Calculated properties

monoclinic CrMnO6V [P21, monoclinic]
functional: r2SCAN+U
cell volume per atom: 10 Å3/atom

tetragonal H4MnTi [P4/mmm, tetragonal]
functional: DFT-r2SCAN
cell volume per atom: 7 Å3/atom

tetragonal copper(II) oxide [I41/acd, tetragonal]
functional: r2SCAN+U
cell volume per atom: 10 Å3/atom
experiment: CuO (C2/c): volume 10.13 Å³/atom (diffraction)

orthorhombic Al3MgP5Si [C222, orthorhombic]
functional: r2SCAN+rVV10
cell volume per atom: 21 Å3/atom

hexagonal Cu3LiMg2 [P63/mmc, hexagonal]
functional: DFT-r2SCAN
cell volume per atom: 14 Å3/atom

trigonal HfN4Zr3 [P3m1, trigonal]
functional: DFT-r2SCAN
cell volume per atom: 12 Å3/atom

monoclinic Li4Ni3O9Ti2 [C2/m, monoclinic]
functional: DFT-r2SCAN
cell volume per atom: 9 Å3/atom

orthorhombic vanadium(II) fluoride [Pmn21, orthorhombic]
functional: r2SCAN+U
cell volume per atom: 13 Å3/atom
experiment: VF2 (P42/mnm): volume 12.44 Å³/atom (diffraction)

rhombohedral chromium monotelluride [R-3m, rhombohedral]
functional: DFT-r2SCAN
cell volume per atom: 24 Å3/atom
experiment: CrTe (P63/mmc): volume 21.31 Å³/atom (diffraction)

trigonal IrO6RhW [P321, trigonal]
functional: r2SCAN+U
cell volume per atom: 11 Å3/atom

OII-hafnium dioxide
functional: DFT-r2SCAN
cell volume per atom: 10 Å3/atom
experiment: HfO2 (P21/c): volume 11.53 Å³/atom (diffraction)

ZnTa2O6 [Pbcn]
functional: r2SCANh
cell volume per atom: 11 Å3/atom
experiment: volume 11.32 Å³/atom (diffraction)